* Co3PtGeSi3 (R3), +1.5% biaxial strain in the (11-20) plane: PET-OMat-S (machine-learned potential) atomic volume 12.4 Å^3/atom
* neodymium cuprate (I4/mmm): GGA-PBEsol average DOS within approximately ±0.2 eV of the Fermi level 1.633 states/eV per atom, spin polarization near EF 95.44 %, largest single-site spin moment (m_max) 2.721 μ_B; vs lab value: ordered moment 1.3 μB (for Nd, 0.4 K, neutron diffraction)
* BiSbSeTe2 (P21/m): PBE+D3(BJ) shortest Te nearest-neighbour distance 2.951 Å, d_max from Te to its first coordination shell 3.081 Å
* CdMnSeTe (R-3m): DFT-LDA average DOS within approximately ±0.2 eV of the Fermi level 0.511 states/eV per atom, spin polarization near EF 2.31 %, largest single-site spin moment (m_max) 3.504 μ_B
* Al₂LuO₆Y (P3̄m1): DFT-LDA electron effective mass m* 0.38 m_e
* CsCl-type InLa (Pm3̄m): GGA-PBEsol (remark: without LO-TO splitting) highest-frequency Γ mode without LO–TO splitting 104 1/cm
* Cu₂LiNaO₄ (P1̄), +0.5% biaxial strain in the (010) plane: MACE-MPA-0 (machine-learned potential) atomic volume 11.1 Å^3/atom
* CGe₂Si₂Ta (P3m1): GGA-PBEsol atomic volume 15.4 Å^3/atom
* Al₂InN₆Sc₃ (P4mm), +0.8% biaxial strain in the (001) plane: PBE0 computed min. direct gap 2.252 eV
* Pt₄S₂Se₃Te₃ (P3m1): PBE+D3(BJ) (remark: doubtful: it relaxed to a cell whose proportions differ from the given one's by over 8%) E_form -0.36 eV/atom
* wurtzite SiGe (P63mc): GGA-PBE (remark: doubtful: it includes the strain energy of another functional's geometry) E − E(Cc) 31.22 meV atom⁻¹
* AsNi₆P₃Sc (P6̄), on the lattice of ScRh6AsP3: DFT-LDA average DOS within approximately ±0.4 eV of the Fermi level 0.706 states/eV per atom
* PtS₂Se₂V (P3̄m1): rev-vdW-DF2 net spin moment 0.20 μB/atom
* MoPtS4 (P-6m2), +0.8% uniaxial strain along [11-20]: PBE+D3(BJ) atomic volume 17.9 Å^3/atom
* 4H-tin diselenide, -4.5% biaxial strain in the (0001) plane: PBE+D3(BJ) a-axis length 3.666 Å, unit-cell edge length c 12.48 Å, ρ_calc 6.326 g/cm^3, mean nearest-neighbour distance 2.686 Å, shortest Se nearest-neighbour distance 2.685 Å, d_max from Se to its first coordination shell 2.686 Å; vs lab value: unstrained SnSe2 (trigonal, P-3m1): density 6.01 g/cm³
* Na3As-type sodium phosphide: GGA-PBEsol atomic volume 23.0 Å^3/atom; vs lab value: volume 23.32 Å³/atom (165 K, diffraction)
* ordered ZnSe₀.₅Te₀.₅ (P3m1): GW (G₀W₀@LDA) computed band gap 1.17 eV; vs lab value: ZnSe0.5Te0.5 (alloy, F-43m): band gap 2.12 eV
* Fe₃NiO₄ (Pmmm), -1% biaxial strain in the (001) plane: GGA-PBEsol a-axis length 2.975 Å, lattice parameter b 4.187 Å, unit-cell edge length c 6.045 Å, ρ_calc 6.400 g/cm^3, mean nearest-neighbour distance 2.094 Å, shortest O nearest-neighbour distance 2.094 Å
* sodium lutetium sulfide (R3̄m), +4.5% uniaxial strain along [1-100], other dimensions held: GGA-PBEsol lowest zone-centre optic mode frequency (negative when imaginary) 103.6 1/cm
* cubic Li3Bi (Fm-3m): LDA (VWN) computed band gap 0.43 eV; vs lab value: band gap 0.7 eV (thermal gap)
* HfZrO3Te, sheet: HSE06@PBE (remark: doubtful) conduction band minimum below the vacuum level 3.68 eV
* Mg₃Se₂Te (P3m1), +0.75% biaxial strain in the (0001) plane: GGA-PBEsol a-axis length 4.363 Å, unit-cell edge length c 20.80 Å, ρ_calc 3.471 g/cm^3, mean nearest-neighbour distance 2.607 Å, shortest Mg nearest-neighbour distance 2.574 Å, d_max from Mg to its first coordination shell 2.799 Å
* Al₄GeHfO₁₄Si₂ (Cm): GGA-PBEsol electron effective mass m* 0.49 m_e
* geikielite (magnesium titanate) (R3̄), at 2.5 GPa: DFT-LDA computed band gap 3.67 eV; vs lab value: MgTiO3 (R-3) at ambient pressure: band gap 3.7 eV (298 K)